Q: What does HSE06 give for monoclinic Na3MnZr2Se6 [C2/m, No. 12]?
A: The calculated bandgap energy is 0.00 eV.

Q: What does r2SCAN give for half-Heusler HfRuSb?
A: The reflectance at 450 nm is 48 %, the reflectance at 550 nm is 25 %, the reflectance at 633 nm is 40 % and the reflectance at 650 nm is 41 %.

Q: What does r2SCAN give for Pb13O10Br6 [C2/c]?
A: The non-SOC r2SCAN band gap is 2.45 eV.

Task: estimate the r2SCAN result for Mg5Rh6Sb [Immm].
Answer: interband imaginary permittivity ε″ at 0.5 eV 40, interband imaginary permittivity ε″ at 0.75 eV 32, interband imaginary permittivity ε″ at 1 eV 23, interband imaginary permittivity ε″ at 1.25 eV 18, interband imaginary permittivity ε″ at 1.5 eV 19 and interband imaginary permittivity ε″ at 2 eV 17

Q: What does r2SCAN+rVV10 give for cubic Cs4SnGe3Br12 [Im-3m, No. 229]?
A: The formation energy from the elements is -1.26 eV atom⁻¹.

Task: estimate the r2SCAN+rVV10 shifted to the HSE06 gap result for monoclinic KCuAsCl6 [C2, No. 5].
Answer: n at 589 nm along the indicatrix axis 20° from the crystallographic c axis 1.95, real part of the refractive index for E ∥ b at 589 nm 2.04 and refractive index for 589 nm light polarised at an angle of 26° to the a-axis 2.05

Task: estimate the r2SCAN result for tetragonal Hf4WZn3 [P4/mmm, No. 123].
Answer: elastic tensor component C11 195 GPa, elastic tensor component C12 112 GPa, elastic tensor component C13 103 GPa, elastic tensor component C33 173 GPa, elastic tensor component C44 85.9 GPa and elastic tensor component C66 85.7 GPa

Experimentally, Bi4Ti3O12 (Fmmm) has a volume of 12.97 Å³/atom (diffraction).
Task: estimate the r2SCAN result for Bi4Ti3O12 [Aea2].
Answer: volume 13.1 Å3/atom

Task: estimate the r2SCAN+rVV10 result for tetragonal Sr5Te4Se [I4/mmm, No. 139].
Answer: elastic tensor component C11 68.4 GPa, elastic tensor component C12 33.9 GPa, elastic tensor component C13 11.2 GPa, elastic tensor component C33 92.2 GPa, elastic tensor component C44 17.2 GPa and elastic tensor component C66 40.2 GPa

Q: What does r2SCAN give for Y7Rh2Se2 [Imm2]?
A: The Vzz(Rh) is 10.9 ×10²¹ V/m² and the ηQ(Rh) is 0.86.

Task: estimate the HSE06 result for tetragonal RaYCuFeO5 [P4mm, No. 99].
Answer: calculated lowest direct bandgap 3.19 eV and calculated E_gap with SO coupling 2.61 eV

Q: What does r2SCAN give for TeOF2 [P21]?
A: The incompressibility is 21 GPa.

Q: What does r2SCAN give for rhombohedral LaSc2Ni9 [R-3m, No. 166]?
A: The ⟨q_Bader⟩(La) is 1.35 e, the ⟨q_Bader⟩(Sc) is 1.54 e and the ⟨q_Bader⟩(Ni) is -0.49 e.

Task: estimate the r2SCAN+rVV10 result for tetragonal Cs2TiI2Br4 [I4/mmm, No. 139].
Answer: modulus of the titanium nuclear quadrupole coupling e²Qq/h 10.3 MHz, highest Ti NQR frequency 2.22 MHz, Vzz(I) 31.1 ×10²¹ V/m², ηQ(I) 0.00, modulus of the iodine nuclear quadrupole coupling e²Qq/h 518 MHz and highest I NQR frequency 155 MHz

Q: What does r2SCAN give for orthorhombic NiRhGe2 [Pmn2_1, No. 31]?
A: The Ni 3d partial density of states at the Fermi level per eV per Ni atom is 0.35, the Rh 4d partial density of states at the Fermi level per eV per Rh atom is 0.41, the Ge 4s partial density of states at the Fermi level per eV per Ge atom is 0.032 and the Ge 4p partial density of states at the Fermi level per eV per Ge atom is 0.17.

Task: estimate the r2SCAN result for orthorhombic La2SbS5Br [Pnma, No. 62].
Answer: energy separation between the two highest valence bands 0.00 eV

Q: What does r2SCAN give for monoclinic NaTaS3 [C2/c, No. 15]?
A: The Ta–S nearest-neighbor distance is 2.34 Å and the Na–S nearest-neighbor distance is 2.76 Å.

Q: What does r2SCAN give for cubic AgCr4SnSe8 [F-43m, No. 216]?
A: The 4d orbital population per Ag atom (occupied states) is 9.8, the mean energy of the filled silver 4d states measured from the Fermi level is -4.19 eV, the 3d orbital population per Cr atom (occupied states) is 4.7, the mean energy of the filled chromium 3d states measured from the Fermi level is -2.78 eV, the 5s orbital population per Sn atom (occupied states) is 1.6 and the mean energy of the filled tin 5s states measured from the Fermi level is -7.43 eV.

Task: estimate the r2SCAN result for orthorhombic CaLaRu6B4 [Pmmm, No. 47].
Answer: ωp 3.82 eV, RMS Fermi velocity 3.38 ×10⁵ m/s, bulk resistivity × electron mean free path 13.1 ×10⁻¹⁶ Ω m², lowest free-carrier plasma energy 2.59 eV, largest principal plasma frequency 5.25 eV and electrical resistivity times electron mean free path (ρ·λ) for transport along the best axis 7.81 ×10⁻¹⁶ Ω m²

Q: What does r2SCAN give for monoclinic Ca2Cu2Si [C2/c, No. 15]?
A: The spectral extent of optical hyperbolicity is 0.00 eV and the mean ε2 over 800–2500 nm (interband only, no Drude term) is 39.

Task: estimate the r2SCAN result for Sr2BiF8 [Immm].
Answer: C_abs/V of a small sphere in water (400–700 nm) 5.2 μm²/μm³ and C_abs/V of a small sphere in water (700–1350 nm) 2.4 μm²/μm³

Q: What does r2SCAN+rVV10 give for monoclinic C16H18ClNO2 [P2_1, No. 4]?
A: The energy above the ground-state hull is 165 meV/atom, the crystal binding energy relative to isolated atoms is 4.86 eV atom⁻¹ and the crystal density is 1.38 g/cm³.

Task: estimate the r2SCAN+rVV10 result for C20H10O2 [C2/c].
Answer: volume 9.5 Å3/atom

Task: estimate the r2SCAN+rVV10 result for FrZr2S4 [P2/m].
Answer: Zr–S nearest-neighbor distance 2.57 Å and Fr–S nearest-neighbor distance 3.48 Å

Q: What does r2SCAN give for orthorhombic Sr2AlSn2 [Ibam, No. 72]?
A: The formation energy from the elements is -0.55 eV atom⁻¹.

Q: What does r2SCAN give for tetragonal MgZr3Ru2 [P4/mmm, No. 123]?
A: The ωp is 2.76 eV, the RMS Fermi velocity is 4.56 ×10⁵ m/s, the bulk resistivity × electron mean free path is 32.9 ×10⁻¹⁶ Ω m², the lowest free-carrier plasma energy is 2.73 eV, the largest principal plasma frequency is 2.78 eV and the electrical resistivity times electron mean free path (ρ·λ) for transport along the best axis is 29.8 ×10⁻¹⁶ Ω m².

Task: estimate the r2SCAN+rVV10 result for monoclinic Ba6SeS3Br2 [C2/m, No. 12].
Answer: rigidity modulus 21.5 GPa, elastic modulus (E) 55.0 GPa, Poisson's ratio (μ) 0.28, crystal density 4.75 g/cm³, bulk modulus 41.0 GPa and A^U 2.3

Q: What does r2SCAN give for tetragonal FePt5Cu2 [I4/mmm, No. 139]?
A: The DOS(EF) is 0.50 per eV per atom.

Task: estimate the r2SCAN result for Sc10Ge3Si3 [P-62m].
Answer: incompressibility 92 GPa

Q: What does r2SCAN+U give for trigonal MgHgNiF6 [P-31c, No. 163]?
A: The Curie–Weiss temperature is -1.9 K.

Q: What does r2SCAN+rVV10 give for TiTe4 [P4/mcc]?
A: The rigidity modulus is 23.5 GPa, the elastic modulus (E) is 57.3 GPa, the Poisson's ratio (μ) is 0.22, the crystal density is 6.34 g/cm³, the bulk modulus is 33.3 GPa and the A^U is 0.88.

Task: estimate the r2SCAN result for tetragonal Ti2CrPd [P4/mmm, No. 123].
Answer: ωp 4.38 eV, RMS Fermi velocity 4.20 ×10⁵ m/s, bulk resistivity × electron mean free path 11.7 ×10⁻¹⁶ Ω m², lowest free-carrier plasma energy 3.14 eV, largest principal plasma frequency 4.89 eV and electrical resistivity times electron mean free path (ρ·λ) for transport along the best axis 9.66 ×10⁻¹⁶ Ω m²